Computed values

When InSbO2 in R-3m, #166 is calculated with MACE-MPA-0 (machine-learned potential) (remark: without LO-TO splitting), the highest Γ-point phonon frequency is 475 cm⁻¹. When SrGdO4 in Cm, #8 is calculated with PBEsol+SOC, the maximum site-projected spin moment is 6.694 μB and the maximum absolute site-resolved orbital moment m_orb is 0.003 μB. We ran HSE on La2Ru2Zn in Immm, #71 and found that its E_form is -0.28 eV atom⁻¹. We ran PET-OMat-S (machine-learned potential) on NiTe2 in Pnnm (remark: without LO-TO splitting) and found that its highest Γ-point phonon frequency is 192 cm⁻¹. We ran GGA-PBEsol on anti-Ruddlesden-Popper Ca4Sb2O and found that its cell volume per atom is 24.8 Å³ per atom. In experiments on Ca4Sb2O (I4/mmm), the volume is 25.53 Å³/atom (diffraction). We ran GGA-PBEsol on RbSc2Br7 in Cmmm, #65 and found that its E_form is -1.81 eV atom⁻¹. We ran r²SCAN on Y2ZnGeO6 in R-3, #148 and found that its min. optical phonon freq. at Γ (imag. as negative) is 77.73 cm⁻¹. When ZnIn3PTe4 in P1, #1 is calculated with GGA-PBEsol, the min. optical phonon freq. at Γ (imag. as negative) is 54.76 cm⁻¹. When Ba2MgH6 in Fm-3m, #225 is calculated with optB88-vdW, the cell volume per atom is 14.8 Å³ per atom. We ran HSE on Zn2Pb2SeS3 in Pm, #6 and found that its calculated direct band gap is 2.602 eV. We ran r²SCAN on Nb3MoAl2C2 in P3m1, #156 (remark: doubtful) and found that its phonon-induced electrical resistivity in the c direction at 300 K is 126.2 μΩ·cm. When NaLiTiF6 in P312 is calculated with mBEEF, the cell volume per atom is 11.4 Å³ per atom.